| Compound | System | Method | Density of states N(E) averaged over approximately EF ± 0.2 eV [states/eV per atom] | Average electron speed at the Fermi level [10⁵ m/s] | Spin polarization around the Fermi energy [%] | Maximum spin magnetic moment on a single atom [Bohr magnetons] | lab value |
|---|---|---|---|---|---|---|---|
| tetrataenite (FeNi) | +1% biaxial strain parallel to (001) | r²SCAN | 0.593 | 5.137 | -52.32 | 2.862 | unstrained FeNi (alloy, Fm-3m): ordered moment 2.6 μB (for Fe, neutron diffuse scattering) |